With WC, we obtain for Fe2P (space group P-62m) a maximum local spin moment of 2.016 μ_B. Experiment gives it an ordered moment of 2.2 μB (for Fe, the largest, at the site with five P neighbours, by neutron diffraction).
With PBE+U, we obtain for a P dopant on an O site (P_{O}) in rutile TiO2 (1 out of 16) a maximum local spin moment of 0.629 μ_B.
Calculations on Li6VBr8 (space group I4/mmm, tetragonal) with SCAN yield a maximum local spin moment of 2.633 μ_B.
With DFT (PBEsol), we obtain for a neutral vacant Si site (Va_{Si}) (site 2 of 3) in Ge3Si3N8 (space group Pm, monoclinic) (supercell of 28 atoms) a maximum local spin moment of 0.697 μ_B.
With vdW-DF-cx, we obtain for CdCl2-type CoCl2 a maximum local spin moment of 2.459 μ_B. Experimentally, it has an ordered moment of 3.1 μB (rhombohedral, for Co, neutron diffraction).
With HSEsol, we obtain for MnTe (space group P63/mmc, hexagonal) (remark: not the ground state) a maximum local spin moment of 4.222 μ_B. In experiments on it, the ordered moment is 4.62 μB (for Mn, at 2 K, by neutron diffraction, on a single crystal).
With DFT (PBE), we obtain for CrGaS2Br2 (space group Pmm2, orthorhombic) a maximum local spin moment of 3.216 μ_B.
With r2SCAN meta-GGA, we obtain for a two-dimensional structure of MnPtSeS3 a maximum local spin moment of 3.161 μ_B.
Calculations on a two-dimensional structure of CrOBr with r2SCAN meta-GGA yield a maximum local spin moment of 2.896 μ_B.
Calculations on Fe (space group Fm-3m, cubic) with DFT (PBE) (remark: doubtful) yield a maximum local spin moment of 0.001 μ_B. In experiments on Fe (γ (fcc), Fm-3m), the ordered moment is 0.7 μB (for Fe, approximate, metastable γ-Fe at low temperature).
With r2SCAN meta-GGA, we obtain for the (110) surface plane of Fe2CoNi (space group P4/mmm, tetragonal) (6.1 Å thick) a maximum local spin moment of 3.147 μ_B.
With WC, we obtain for a two-dimensional structure of MnPtSe3S a maximum local spin moment of 2.982 μ_B.
Calculations on MnNi3F8 (space group P2/m, monoclinic) with DFT (PBEsol) yield a maximum local spin moment of 4.400 μ_B.
With mBJ, we obtain for a neutral vacant Zr site (Va_{Zr}) (site 2 of 2) in Zr2GeSiO8 (space group Cmm2, orthorhombic) (supercell of 24 atoms) a maximum local spin moment of 0.780 μ_B.
Calculations on the (001) surface of CuZn2As2O8 (space group P-1) (18.8 Å film) with PBEsol0 yield a maximum local spin moment of 0.753 μ_B.
Calculations on KCuBi2O6 (space group R32, rhombohedral) with DFT (PBEsol) yield a maximum local spin moment of 0.000 μ_B.
With SCAN, we obtain for CsCrAs2Te7 (space group C2) a maximum local spin moment of 3.151 μ_B.
With DFT (PBEsol), we obtain for a (001) film of Zr2Ag (about 12 Å thick, with Ti for the outermost Zr) a maximum local spin moment of 1.213 μ_B.
With DFT (PBEsol), we obtain for a neutral vacant Si site (Va_{Si}) in SnSiO4 (space group Cmmm, orthorhombic) (in-plane biaxial strain of +1.5%, (001)-oriented ({001} in the tetragonal setting), supercell size 24 atoms) a maximum local spin moment of 0.492 μ_B.
With revPBE, we obtain for EuTe (space group Fm-3m, cubic) a maximum local spin moment of 7.020 μ_B. Measurements on it find an ordered moment of 6.94 μB (NaCl type, for Eu, extrapolated to 0 K).
With DFT (PBE), we obtain for a neutral H self-interstitial (H_{i}) in InHF2 (space group P4/mmm, tetragonal) (supercell of 32 atoms) (remark: doubtful) a maximum local spin moment of 0.844 μ_B.
Calculations on Sr2TiFeO6 (space group Fm-3m, cubic) with HSE06 hybrid DFT yield a maximum local spin moment of 3.545 μ_B.
With DFT (PBE), we obtain for the (100) surface plane of FeAlF5 (space group Immm, orthorhombic) (5.4 Å thick) a maximum local spin moment of 3.734 μ_B.
Calculations on a two-dimensional structure of VCl3 (space group R-3, rhombohedral) (2 ML) with r2SCAN+rVV10 yield a maximum local spin moment of 1.849 μ_B.
Calculations on La2NiS4 (space group I4/mmm, tetragonal) with HSE03 yield a maximum local spin moment of 0.641 μ_B.
With DFT (PBEsol), we obtain for MnO (space group R-3m, rhombohedral) a maximum local spin moment of 3.976 μ_B. When it is measured, the ordered moment is 4.7 μB (NaCl type, rhombohedrally distorted, for Mn).
Calculations on MgCr2O4 (space group I41/amd) with DFT (PBEsol) yield a maximum local spin moment of 2.298 μ_B. Experimentally, it has an ordered moment of 2.08 μB (for Cr, neutron diffraction).
Calculations on the (100) surface plane of CrTaO4 (space group Cmmm, orthorhombic) (13.0 Å thick) with DFT (PBE) yield a maximum local spin moment of 2.836 μ_B.
With r2SCAN meta-GGA, we obtain for MnCo2ZnF8 (space group Pm, monoclinic) a maximum local spin moment of 4.305 μ_B.
With DFT (PBE), we obtain for a neutral Ge vacancy in GeSi2N4 (space group P21/m) (28-atom cell) (remark: doubtful) a maximum local spin moment of 0.580 μ_B.
Calculations on a Pb dopant on a Sc site (Pb_{Sc}) (site 1 of 2) in Sc3In2N5 (space group C2/m, monoclinic) (1 out of 9) with SCAN yield a maximum local spin moment of 0.184 μ_B.
Calculations on the (001) surface plane of wolframite-type NiWO4 (4.9 Å thick) with r2SCAN meta-GGA yield a maximum local spin moment of 1.657 μ_B.